| crystal | space group | case | experiment | theory | remark | result |
|---|---|---|---|---|---|---|
| hexagonal Mn$_{3}$Ge | - | (11$\bar{2}$0) in-plane biaxial strain of -1.2% | unstrained Mn3Ge (D0_22, I4/mmm): saturation moment per atom = 0.23 μB (298 K, composition Mn3.4Ge) | r²SCAN | - | net magnetic moment 2.54 μB/atom |
| Y$_{3}$AgZn$_{2}$ | P$\bar{3}$m1 | - | - | r²SCAN | - | resistivity from phonons at 300 K (in the basal plane) 41.36 μΩ cm; resistivity from phonons at 300 K (along c) 53.91 μΩ cm; electron-phonon coupling constant λ 0.510; electrons' mean free path at 300 K 3.567 nm |
| ordered Sc$_{0.5}$In$_{0.5}$N | P3m1 | - | - | MN15-L | doubtful | hole mass (harmonic mean over directions) 0.455 m_e |
| YNi$_{2}$Al | P4/mmm | using the ScNi$_{2}$Al cell parameters | - | LDA | - | density of states within about 0.2 eV of the Fermi level 0.571 states/eV per atom; mean Fermi velocity 4.850 10⁵ m/s |
| AlInSbBi | Pmm2 | - | - | LDA | - | formation energy -0.01 eV/atom |
| Mg3GeTe4 | I-42m | - | - | r²SCAN | - | density 3.905 g/cm³; mean distance to the nearest neighbour 2.813 Å; lattice constant a 6.533 Å; lattice constant c 13.07 Å; mean distance from the Te site to its 4 nearest neighbours 2.830 Å |
| CoPt$_{3}$Si$_{8}$ | Cmmm | - | - | HSE06 | - | density of states within about 0.4 eV of the Fermi level 0.123 states/eV per atom; shear modulus (Hill average) 39.66 GPa; Young's modulus (Hill average) 110.7 GPa; Poisson's ratio (Hill average) 0.396; longitudinal speed of sound in a polycrystal 5.346 km/s; transverse speed of sound in a polycrystal 2.217 km/s |
| TiTaNi | Fmmm | - | - | PBEsol | - | phonon-limited resistivity at 300 K 59.1 μΩ cm |
| δ-TaNO | - | - | - | HSE06 | doubtful: it includes the strain energy of another functional's geometry | formation energy -2.00 eV/atom |
| VNi$_{5}$ | F$\bar{4}$3m | - | - | PBEsol | without LO-TO splitting | highest zone-center phonon frequency 496 cm-1 |
| ordered AlAs$_{0.5}$Sb$_{0.5}$ | C222 | - | - | optB88-vdW | - | calculated smallest direct gap 1.148 eV |
| Ra$_{2}$TlTaO$_{6}$ | Fm$\bar{3}$m | - | - | PBEsol | - | lowest optical phonon at the zone centre (negative if imaginary) 48.10 cm⁻¹; mean electronic relative permittivity 5.506; long-wavelength refractive index (mean over directions) 2.347; birefringence (extraordinary less ordinary index) 0.000 |
| Rh$_{4}$Bi$_{4}$SeS$_{3}$ | R3 | - | - | AM05 | - | mean electron effective mass 0.43 m_e |
| In$_{2}$Al$_{2}$N$_{3}$Sb | Pm | - | - | r²SCAN | - | density 5.586 g/cm³; mean distance to the nearest neighbour 2.042 Å; lattice constant a 5.881 Å; lattice constant b 3.514 Å; lattice constant c 6.437 Å; β of the conventional cell 91.01 ° |
| L10 AuCu | P4/mmm | -0.8% axial strain in the [001] direction | unstrained AuCu (P4/mmm): volume = 14.39 Å³/atom (diffraction) | EAM (force field) | - | volume 14.4 Å³/atom |
| SnIn2S2Te2 | R3m | - | - | MACE-MPA-0 (machine-learned potential) | doubtful: it includes the strain energy of another functional's geometry | formation energy -0.34 eV/atom |
| Zr$_{6}$CoIn$_{2}$ | P$\bar{6}$2m | - | - | SevenNet-l3i5 (machine-learned potential) | - | elastic constant C44 26.61 GPa; Poisson's ratio (Hill average) 0.389; longitudinal speed of sound in a polycrystal 4.252 km/s; transverse speed of sound in a polycrystal 1.812 km/s; elastic Debye temperature 218.8 K |
| AgPdGa | P$\bar{6}$m2 | using the MgPdGa cell parameters | - | PET-OMat-S (machine-learned potential) | - | lowest optical phonon at the zone centre (negative if imaginary) -31.99 cm⁻¹ |
| AlB2-type MnB$_{2}$ | P6/mmm | -0.75% axial strain in the [1$\bar{1}$00] direction | unstrained MnB2 (P6/mmm): ordered moment = 2.6 μB (for Mn, 77 K) | r²SCAN | - | density of states within about 0.4 eV of the Fermi level 0.146 states/eV per atom; highest zone-centre vibration of the computed cell 923.4 cm⁻¹; largest spin moment on one atom 2.977 μB; energy relative to the unstrained cell 0.740 meV/atom; uniaxial stress, positive in tension -4.031 GPa |
| Rb$_{2}$BiSbO$_{4}$ | C2 | -1.5% axial strain in the [100] direction | - | r²SCAN | without LO-TO splitting | highest zone-center phonon frequency 613 cm-1 |
| Na$_{2}$SnTeO$_{6}$ | R3 | +1% axial strain in the [0001] direction | - | PBEsol | - | lowest optical phonon at the zone centre (negative if imaginary) 136.6 cm⁻¹; mean electronic relative permittivity 3.330; long-wavelength refractive index (mean over directions) 1.825; birefringence (extraordinary less ordinary index) -0.228 |
| Ba$_{2}$Nb$_{2}$O$_{7}$ | C2/m | - | - | r²SCAN | - | formation energy -3.14 eV/atom |
| K2ScSbTe3S | Pm | +2.4% uniaxial strain along [001], other dimensions held | - | PBEsol | - | energy relative to the unstrained cell 2.740 meV/atom; uniaxial stress, positive in tension 1.153 GPa |
| LaCo$_{2}$Ge$_{2}$ | I4/mmm | - | - | LDA | - | volume 16.2 Å³/atom |
| ordered Mg$_{0.5}$Zn$_{0.5}$O | P4/nmm | P = 2 GPa | Mg0.5Zn0.5O (alloy, P63mc): band gap = 4.5 eV (film) | LDA | - | calculated smallest direct gap 3.457 eV |
| Zn$_{3}$CdO$_{2}$S$_{2}$ | C2 | (001) in-plane biaxial strain of +3% | - | GW (G0W0@HSE06) | - | calculated smallest direct gap 2.432 eV |
| WC-type HfS | - | (11$\bar{2}$0) in-plane biaxial strain of -1.2% | - | MS2 | - | density of states within about 0.2 eV of the Fermi level 0.061 states/eV per atom; energy relative to the unstrained cell 5.073 meV/atom; mean in-plane stress, positive in tension -3.756 GPa |
| SrZn$_{2}$F$_{6}$ | P$\bar{3}$1m | +2% axial strain in the [1$\bar{1}$00] direction | - | PBEsol | - | volume 14.1 Å³/atom |
| Al$_{4}$NAs$_{2}$Sb | I$\bar{4}$ | - | - | PET-OMAD-S (machine-learned potential) | - | volume 20.1 Å³/atom |
| LaBiO$_{2}$Se | P2$_{1}$/m | -1.5% axial strain in the [001] direction | - | r²SCAN | - | longest distance from La to its first shell of neighbours 2.432 Å; mean transverse strain 0.518 % |
| ordered Cd$_{0.75}$Zn$_{0.25}$Se | R3m | - | - | PBEsol | - | lowest optical phonon at the zone centre (negative if imaginary) 28.18 cm⁻¹ |
| TaWMo$_{2}$P$_{4}$ | Pmm2 | - | - | PET-MAD-S 1.6 (machine-learned potential) | - | bulk modulus 199 GPa |